DFT results

With r²SCAN, we obtain for orthorhombic SrSi6N8 (Imm2) a magnetic moment per atom of 0.00 μ_B/atom.
With r2SCAN+U, we obtain for monoclinic MnVF4 (P2) a ΔH_f of -2.95 eV atom⁻¹.
Calculations on chalcopyrite MgSiAs2 (I-42d) with r²SCAN yield a ΔH_f of -0.42 eV atom⁻¹.
With r2SCAN+rVV10, we obtain for LiO2 (I4/mmm) a mean atomic volume of 9.7 A^3/atom. Experiment gives LiO2 (Fm-3m) a volume of 8.59 Å³/atom (diffraction).